rock-salt potassium hydride; DFT (PBEsol); highest Γ-point phonon frequency of the simulation cell: 659.2 1/cm; isotropic Poisson ratio (VRH): 0.202; polycrystalline longitudinal elastic wave velocity v_l: 4.459 km s⁻¹; speed of sound (shear waves, polycrystal): 2.726 km s⁻¹; Θ_D (elastic): 321.5 K
LiZn3 (space group P63/mmc); DFT (PBEsol); highest Γ-point phonon frequency of the simulation cell: 398.7 1/cm
La4BiSb3 (space group Pm-3m); PET-OMAD-S (machine-learned potential); highest Γ-point phonon frequency of the simulation cell: 105.3 1/cm; enthalpy of mixing ΔH_mix from the Fm-3m end members LaSb and LaBi: -1.814 meV atom⁻¹
Sn5Si3 (space group P-43m); GFN1-xTB (tight binding); highest Γ-point phonon frequency of the simulation cell: 355.7 1/cm; ΔH_mix from the Fd-3m end members Sn and Si: 147.9 meV atom⁻¹
B1 potassium iodide; DFT (PBEsol); highest Γ-point phonon frequency of the simulation cell: 107.7 1/cm; isotropic Poisson ratio (VRH): 0.286; polycrystalline longitudinal elastic wave velocity v_l: 2.521 km s⁻¹; speed of sound (shear waves, polycrystal): 1.381 km s⁻¹; Θ_D (elastic): 130.7 K; vs expt.: Poisson's ratio 0.282 (298 K, adiabatic, Hill average of single-crystal elastic constants, ultrasonic), longitudinal speed of sound 2.496 km/s (NaCl structure, polycrystal, derived from elastic constants and density, VRH average), transverse speed of sound 1.371 km/s (NaCl structure, polycrystal, derived from elastic constants and density, VRH average), Debye temperature 132 K (cubic)
rock-salt cesium hydride (space group Fm-3m); DFT-LDA; highest Γ-point phonon frequency of the simulation cell: 522.5 1/cm; isotropic Poisson ratio (VRH): 0.227; polycrystalline longitudinal elastic wave velocity v_l: 2.396 km s⁻¹; speed of sound (shear waves, polycrystal): 1.424 km s⁻¹; Θ_D (elastic): 154.3 K
Ta (space group Im-3m); DFT (PBEsol); highest Γ-point phonon frequency of the simulation cell: 169.0 1/cm; isotropic Poisson ratio (VRH): 0.353; polycrystalline longitudinal elastic wave velocity v_l: 4.200 km s⁻¹; speed of sound (shear waves, polycrystal): 2.004 km s⁻¹; Θ_D (elastic): 257.7 K; vs expt.: Poisson's ratio 0.35 (bcc, soft annealed), longitudinal speed of sound 4.19 km/s (polycrystal, ambient reference value in a shock-compression study), transverse speed of sound 2.07 km/s (ultrasonic), Debye temperature 240 K (bcc)
Sr4Cl7F (space group P-43m); DFT (PBEsol); highest Γ-point phonon frequency of the simulation cell: 218.8 1/cm
Na3LiO2 (space group Pn-3m); DFT (PBEsol); highest Γ-point phonon frequency of the simulation cell: 400.4 1/cm
rock-salt sodium hydride; DFT (PBEsol); highest Γ-point phonon frequency of the simulation cell: 840.2 1/cm; isotropic Poisson ratio (VRH): 0.170; polycrystalline longitudinal elastic wave velocity v_l: 5.951 km s⁻¹; speed of sound (shear waves, polycrystal): 3.752 km s⁻¹; Θ_D (elastic): 513.2 K
TaNbC2 (space group P4/mmm); DFT (PBEsol); highest Γ-point phonon frequency of the simulation cell: 611.5 1/cm; enthalpy of mixing ΔH_mix from the Fm-3m end members TaC and NbC: -3.398 meV atom⁻¹
Cu3La2AlO6 (space group C2/m); SevenNet-l3i5 (machine-learned potential); highest Γ-point phonon frequency of the simulation cell: 670.4 1/cm
tungsten (space group Im-3m); DFT (PBEsol); highest Γ-point phonon frequency of the simulation cell: 181.2 1/cm; isotropic Poisson ratio (VRH): 0.293; polycrystalline longitudinal elastic wave velocity v_l: 5.252 km s⁻¹; speed of sound (shear waves, polycrystal): 2.844 km s⁻¹; Θ_D (elastic): 377.2 K; vs expt.: Poisson's ratio 0.27 (polycrystal, 298 K, typical value, isotropic), longitudinal speed of sound 5320 m/s (bcc), transverse speed of sound 2.883 km/s (297 K, isotropic average from single-crystal elastic constants), Debye temperature 383 K (calorimetric, low-temperature limit)
MgZnF4 (space group I41md); PET-OMAD-S (machine-learned potential); highest Γ-point phonon frequency of the simulation cell: 505.6 1/cm; enthalpy of mixing ΔH_mix from the P42/mnm end members MgF2 and ZnF2: 2.413 meV atom⁻¹
δ-niobium dihydride; DFT (PBEsol); highest Γ-point phonon frequency of the simulation cell: 1377 1/cm; isotropic Poisson ratio (VRH): 0.311; polycrystalline longitudinal elastic wave velocity v_l: 6.659 km s⁻¹; speed of sound (shear waves, polycrystal): 3.486 km s⁻¹; Θ_D (elastic): 588.6 K
Li8TeO3 (space group Pm-3m); DFT (PBE); highest Γ-point phonon frequency of the simulation cell: 703.0 1/cm
B2 NiAl (space group Pm-3m); DFT (PBEsol); highest Γ-point phonon frequency of the simulation cell: 360.4 1/cm; isotropic Poisson ratio (VRH): 0.299; polycrystalline longitudinal elastic wave velocity v_l: 6.808 km s⁻¹; speed of sound (shear waves, polycrystal): 3.648 km s⁻¹; Θ_D (elastic): 533.8 K; vs expt.: Poisson's ratio 0.313 (polycrystal, 295 K)
RbNa5 (space group P-3m1); MACE-MPA-0 (machine-learned potential); highest Γ-point phonon frequency of the simulation cell: 99.76 1/cm; ΔH_mix from the Im-3m end members Rb and Na: 31.47 meV atom⁻¹
fluorite-type barium chloride; DFT (PBEsol); highest Γ-point phonon frequency of the simulation cell: 190.2 1/cm; isotropic Poisson ratio (VRH): 0.327; polycrystalline longitudinal elastic wave velocity v_l: 3.735 km s⁻¹; speed of sound (shear waves, polycrystal): 1.892 km s⁻¹; Θ_D (elastic): 200.2 K
B2 MgAg (space group Pm-3m); DFT (PBEsol); highest Γ-point phonon frequency of the simulation cell: 248.0 1/cm; isotropic Poisson ratio (VRH): 0.312; polycrystalline longitudinal elastic wave velocity v_l: 4.315 km s⁻¹; speed of sound (shear waves, polycrystal): 2.256 km s⁻¹; Θ_D (elastic): 288.6 K
Ga2PN (space group P-4m2); DFT (PBEsol); highest Γ-point phonon frequency of the simulation cell: 491.3 1/cm; enthalpy of mixing ΔH_mix from the F-43m end members GaP and GaN: 236.2 meV atom⁻¹
HfTi3 (space group Pm-3m); PET-OMAD-S (machine-learned potential); highest Γ-point phonon frequency of the simulation cell: 187.0 1/cm; ΔH_mix from the Fm-3m end members Hf and Ti: 18.22 meV atom⁻¹
MgZn3F8 (space group Immm); PET-OMAD-S (machine-learned potential); highest Γ-point phonon frequency of the simulation cell: 503.3 1/cm; enthalpy of mixing ΔH_mix from the P42/mnm end members MgF2 and ZnF2: 2.073 meV atom⁻¹
ZnO (space group F-43m); DFT (PBEsol); highest Γ-point phonon frequency of the simulation cell: 529.1 1/cm
Al2SbP (space group P-4m2); DFT (PBEsol); highest Γ-point phonon frequency of the simulation cell: 383.6 1/cm; enthalpy of mixing ΔH_mix from the F-43m end members AlP and AlSb: 70.30 meV atom⁻¹
rock-salt tantalum monocarbide (space group Fm-3m); DFT (PBEsol); highest Γ-point phonon frequency of the simulation cell: 626.1 1/cm
Pb3SiO8 (space group Immm); DFT (PBEsol); highest Γ-point phonon frequency of the simulation cell: 692.6 1/cm
Na2O (space group Fm-3m); DFT (PBEsol); highest Γ-point phonon frequency of the simulation cell: 350.9 1/cm
K3Ba (space group Fm-3m); PET-OMAD-S (machine-learned potential); highest Γ-point phonon frequency of the simulation cell: 95.97 1/cm; ΔH_mix from the Im-3m end members K and Ba: 86.16 meV atom⁻¹
zinc-blende aluminum arsenide; DFT (PBEsol); highest Γ-point phonon frequency of the simulation cell: 382.8 1/cm
cubic zirconium mononitride; DFT (PBEsol); highest Γ-point phonon frequency of the simulation cell: 501.6 1/cm; isotropic Poisson ratio (VRH): 0.250; polycrystalline longitudinal elastic wave velocity v_l: 8.107 km s⁻¹; speed of sound (shear waves, polycrystal): 4.680 km s⁻¹; Θ_D (elastic): 679.3 K; vs expt.: Poisson's ratio 0.25, Debye temperature 515 K (B1, calorimetric, computed per mole of metal atoms, not per mole of all atoms, low-temperature specific heat)
zinc-blende AlP (space group F-43m); DFT (PBEsol); highest Γ-point phonon frequency of the simulation cell: 434.0 1/cm; isotropic Poisson ratio (VRH): 0.276; polycrystalline longitudinal elastic wave velocity v_l: 7.934 km s⁻¹; speed of sound (shear waves, polycrystal): 4.414 km s⁻¹; Θ_D (elastic): 534.9 K; vs expt.: Debye temperature 687 K (300 K)